W6O15N in Pmma, orthorhombic by r²SCAN, for the best-conducting or the mean polarisation -> lowest plasmon energy ħω_p (highest-conductivity or averaged polarization) 2.30 eV
lutetium aluminum garnet (Al5Lu3O12) by PBE0 -> calculated band-gap energy 7.39 eV [observed: optical gap 7.28 eV (8 K, host exciton peak)]